DFT results

MgZn₂O₃ (#36), ordering with Cmc21 symmetry, 56% of pairs unlike / HSE06@PBE / theoretical E_gap: 3.36 eV; vs measured: MgZn2O3 (alloy, P63mc): band gap 3.99 eV (film, optical transmission)
CsTlTiCl₆ (#156) / PBEsol (remark: doubtful) / harmonic mean of the directional hole effective masses: 1.822 m_e
ordered Ta₀.₅Nb₀.₅C (#156) / PBE / formation energy from the elements: -0.66 eV/atom
ordered Ge₀.₈₇₅Si₀.₁₂₅ (#156), (0001) in-plane biaxial strain of +1% / Tersoff (force field) / V/N: 22.6 Å³ per atom
paraelectric lithium niobate / PBE / theoretical E_gap: 2.50 eV; vs measured: LiNbO3 (R3c): band gap 4.0 eV (approximate value)
EuPd₂Sn₂ (#129) / PBE+U / unit-cell parameter a: 4.631 Å / cell length c: 11.01 Å; vs measured: a = 4.624, c = 10.458 Å (single crystal, single-crystal X-ray diffraction)
BaNi₂AsSb (#107), uniaxial strain ε = +4.5% along [001] / PBE / V/N: 22.0 Å³ per atom
YRu₃AlSi (#194) / MACE-MPA-0 (machine-learned potential) / compression modulus: 159 GPa
MnFe₂Co (#166), uniaxial strain ε = -2% along [11-20] / PBE (remark: doubtful) / cell length c: 24.52 Å / density: 8.612 g/cm3 / mean nearest-neighbor separation: 2.444 Å / min. Co–1NN distance: 2.444 Å / first-shell Co bond distance (max.): 2.505 Å / average strain perpendicular to the loading direction: 0.543 %
silicon dicarbide (#164) / PBEsol0 / theoretical E_gap: 1.54 eV
Ti3NbSi2Ge2 (Pmmm), at 16 GPa / r2SCAN / V/N: 14.1 Å³ per atom
Sn3Si5 (Amm2) / PET-OMAD-S (machine-learned potential) / formation energy from the elements: 0.14 eV/atom
Zn₃S₂Se (#156), (0001) in-plane biaxial strain of +2%, no out-of-plane cell relaxation / PBEsol / mean nearest-neighbor separation: 2.366 Å / min. S–1NN distance: 2.333 Å / first-shell S bond distance (max.): 2.380 Å
CdAl₁₁ (#38) / PET-OMat-S (machine-learned potential) / modulus of rigidity (Hill average): 16.55 GPa / Hill-averaged Young's modulus: 46.00 GPa
SnSeS (#1), (001) in-plane biaxial strain of +1%, no out-of-plane cell relaxation / r2SCAN+D3(BJ) / CBM effective mass: 0.34 m_e
WReS₄ (#187), at 1 GPa / rSCAN / spin polarization P close to the Fermi level: 75.59 % / maximum local spin moment: 0.725 Bohr magnetons